DFT results

According to DFT-r2SCAN, PbAlF5 (I4/m, no. 87) has a cell volume per atom of 13.1 Å³ per atom.

Measurements on Ca2Ir3Al9 (Cmcm) find a volume of 16.87 Å³/atom (293 K, diffraction). At the DFT-r2SCAN level, Ca2Ir3Al9 (C2/c, no. 15) shows a cell volume per atom of 16.9 Å³ per atom.

According to DFT-r2SCAN, K2Ca6Si4O15 (P2/c) has a cell volume per atom of 13.0 Å³ per atom.

According to DFT-r2SCAN, Ca2RuP4 (Pbca, no. 61) has a cell volume per atom of 19.3 Å³ per atom.

According to DFT-r2SCAN, V3CrC (C2/m, no. 12) has a cell volume per atom of 11.6 Å³ per atom.

At the DFT-r2SCAN level, YbAs2O6 (P-31m) shows a cell volume per atom of 11.6 Å³ per atom.

At the DFT-r2SCAN level, MgCu4Bi (F-43m) shows a cell volume per atom of 15.3 Å³ per atom.

According to DFT-r2SCAN, Sc3RhCu2 (P-3m1) has a cell volume per atom of 16.8 Å³ per atom.

According to r2SCAN+U, ZnIn2VO6 (P1, no. 1) has a cell volume per atom of 11.5 Å³ per atom.

At the r2SCAN+U level, LiCoAsO4 (P21/m) shows a cell volume per atom of 10.6 Å³ per atom.

According to r2SCAN+rVV10, BaPb2MnSe4 (Cmcm, no. 63) has a cell volume per atom of 29.4 Å³ per atom.

According to DFT-r2SCAN, MgPtPuO6 (P-31c) has a cell volume per atom of 11.9 Å³ per atom.